Simulation summary

HSE06 predicts that HgO in No. 87 (on the lattice of CdO) has a calculated E$_g$ (direct) of 2.624 eV.
r2SCAN gives YCuOSe in P4/nmm (at 5 GPa) a calculated E$_g$ (direct) of 2.016 eV. Experiment gives YCuOSe (P4/nmm) at ambient pressure an optical gap of 2.58 eV (polycrystal, bulk sample).
HSE06 predicts that PbCu$_2$GeCl$_6$ in No. 148 (remark: doubtful: the cell's symmetry or starting geometry may have kept it from a lower structure) has a calculated E$_g$ (direct) of 3.202 eV.
r2SCAN+SOC predicts that KH$_2$SI in No. 51 has a calculated E$_g$ (direct) of 4.210 eV.
HSE06 predicts that NaZnSO4F in C2/c has a calculated E$_g$ (direct) of 6.598 eV.
r2SCAN predicts that Sr$_2$GeSiN$_4$ in No. 82 has a calculated E$_g$ (direct) of 4.084 eV.
HSE06 predicts that Li2O in Fm-3m (-1% uniaxial strain along [001]) has a calculated E$_g$ (direct) of 7.102 eV.
r2SCAN+D3(BJ) predicts that InLiSSe in No. 24 (+3% uniaxial strain along [100]) has a calculated E$_g$ (direct) of 2.418 eV.
HSE06 predicts that TiBaO$_3$ in No. 38 has a calculated E$_g$ (direct) of 4.191 eV. In the lab, TiBaO3 (P4mm) shows a smallest direct gap of 3.05 eV (298 K, optical absorption).
TASK predicts that SrBaGe in No. 216 has a calculated E$_g$ (direct) of 0.826 eV.
HISS predicts that GaAgSTe in No. 24 has a calculated E$_g$ (direct) of 2.045 eV and a harmonic mean of the directional hole effective masses of 0.323 m_e.
r2SCAN+rVV10+SOC predicts that wulfenite (MoPbO$_4$) in No. 88 (at 3 GPa) has a calculated E$_g$ (direct) of 2.810 eV.
B3PW91 gives ScLaO$_3$ in No. 148 (on the lattice of LaLuO3) a calculated E$_g$ (direct) of 5.922 eV. In experiments on unstrained ScLaO3 (Pnma), the band gap is 6.0 eV (onset of optical conductivity).
DD-RSH-CAM gives Ca3SSe2 in P-3m1 a calculated E$_g$ (direct) of 4.543 eV.
r2SCAN gives MgZnO2 in P-4m2 (+1% biaxial strain in the (001) plane) a calculated E$_g$ (direct) of 2.256 eV. Experiment gives MgZnO2 (alloy, P63mc) a band gap of 4.5 eV (film).
LDA gives InMn$_2$AgTe$_4$ in No. 121 a calculated E$_g$ (direct) of 1.066 eV.